Simulation summary

* Pd2SrSi2 (P4/nmm), +2.25% shear strain between [001] and [110]: PBEsol density of states within about 0.2 eV of the Fermi energy 0.456 states/eV per atom, energy relative to the unstrained structure 1.631 meV per atom, τ 1.293 GPa
* AmCl2 (P21/c): PBEsol electron band mass 0.36 m₀
* Zr3Nb3Ir2 (Pmm2), on the lattice of Ti3Nb3Ir2: HSE06 density of states within about 0.2 eV of the Fermi energy 0.539 states/eV per atom
* Au2MnLi (Fm-3m): r²SCAN enthalpy of formation -0.44 eV atom⁻¹
* Ta2NiO6 (Cmmm): r²SCAN (remark: not the ground state) atomic volume 11.4 Å³ per atom [measured: Ta2NiO6 (P42/mnm): volume = 11.33 Å³/atom (diffraction)]
* AlPt2 (Pnma), +0.5% biaxial strain in the (100) plane: r²SCAN density of states within about 0.4 eV of the Fermi energy 0.350 states/eV per atom, energy relative to the unstrained structure 0.745 meV per atom, average of the two in-plane principal stresses (tension taken as positive) 1.697 GPa
* AuI (Cmcm): PBEsol+D3(BJ) (remark: doubtful: it relaxed to a cell whose proportions differ from the given one's by over 8%) bulk modulus K 25 GPa [measured: AuI (P42/ncm): bulk modulus = 18.1 GPa (295 K, synchrotron powder XRD in a diamond-anvil cell to 3.3 GPa)]
* GaSr3 (P4/mmm): TM density of states within about 0.2 eV of the Fermi energy 0.952 states/eV per atom
* Ga5InN6 (Pmm2): PBEsol polycrystalline shear wave velocity 3.860 km/s, Debye temperature from elastic constants 559.1 K
* Cu3Na3P2Se2S6 (P1): PBEsol cell parameter a 6.180 angstrom, cell parameter along the b axis 6.241 angstrom, lattice parameter c 8.555 angstrom, volumetric mass density 3.386 g cm⁻³, mean nearest-neighbour distance 2.249 angstrom
* Sn2In3Ag3Cu4 (R3m): LDA (remark: doubtful: it includes the strain energy of another functional's geometry) enthalpy of formation 0.14 eV atom⁻¹
* Pd6FeHf (P4/mmm), -2.4% biaxial strain in the (001) plane: HSE12s magnetization M 0.57 μB/atom
* Ru7Pt (P4/mmm): LDA density of states within about 0.2 eV of the Fermi energy 0.997 states/eV per atom
* VCr2CdO6 (R3), +2% uniaxial strain along [11-20]: MACE-MPA-0 (machine-learned potential) atomic volume 11.2 Å³ per atom
* NbAs (I41md), +1.12% shear strain between [001] and [110]: HSE06 theoretical band-gap energy 0.00 eV [measured: unstrained NbAs (I41md): band gap = 0 eV (metallic, no gap)]
* ScYGe (I4/mmm): PBEsol atomic volume 22.5 Å³ per atom
* C2H2Cl4 (P21/c), at 0.5 GPa: MN12-SX theoretical band-gap energy 6.70 eV
* Pt2VGe (I4/mmm), on the lattice of VNi2Ge: PBEsol density of states within about 0.2 eV of the Fermi energy 0.637 states/eV per atom, avg. Fermi velocity vF 3.728 10⁵ m/s, degree of spin polarisation around EF 18.73 %, largest atomic spin magnetic moment 0.993 Bohr magnetons
* Bi2La8Te4SeS (C2/m): r2SCAN+SOC (remark: doubtful: it includes the strain energy of another functional's geometry) enthalpy of formation -1.81 eV atom⁻¹
* Si3As4 (P-43m), -4.5% uniaxial strain along [111], other dimensions held: r²SCAN (remark: without LO-TO splitting) highest optical phonon frequency at Γ 449 cm⁻¹
* Ca3Ag3AsP2 (P-6): LDA enthalpy of formation -0.86 eV atom⁻¹
* ordered Si1.5Ge0.5C3 (Cm): PBEsol median energy of optical excitations 6.731 eV
* CdMg3CsP3 (Pmm2): mBEEF electron band mass 0.39 m₀
* Ni2PdCu5 (I4/mmm): rev-vdW-DF2 enthalpy of formation -0.02 eV atom⁻¹
* Pt2Mo-type Ni2V (Immm), +4.5% shear strain between [010] and [100]: PBEsol+DMFT highest long-lived on-site d-electron moment in the paramagnetic (PM) phase 0.223 Bohr magnetons, largest unscreened (instantaneous) d-shell local moment 1.900 Bohr magnetons, quasiparticle mass enhancement 1.399
* Ba2Sr2Se3Te (Pmmm), +2% biaxial strain in the (001) plane: r²SCAN harmonic mean of the directional hole effective masses 0.470 m₀, energy relative to the unstrained structure 6.371 meV per atom, average of the two in-plane principal stresses (tension taken as positive) 1.428 GPa
* GaFeLa2C (P4/mmm): PBEsol magnetization M 0.08 μB/atom
* Cr2GaNaO8 (C2/m): SevenNet-l3i5 (machine-learned potential) atomic volume 14.1 Å³ per atom
* cinnabar CdTe, +1.5% shear strain between [11-20] and [1-100]: HSE06 theoretical direct gap Eg,dir 1.106 eV [measured: unstrained CdTe (F-43m): band gap = 1.44 eV]
* C6H18B3Cl6N3Pb3 (R3c): r2SCAN+D3(BJ) atomic volume 13.9 Å³ per atom
* Al2In3PSb4 (C2), -1.5% biaxial strain in the (001) plane: r²SCAN atomic volume 30.0 Å³ per atom
* CdAgCsS2 (I-4m2): BLYP C33 33.00 GPa, C44 6.42 GPa, ν_VRH 0.301, longitudinal acoustic velocity (polycrystalline average) 2.773 km/s, polycrystalline shear wave velocity 1.480 km/s, Debye temperature from elastic constants 158.3 K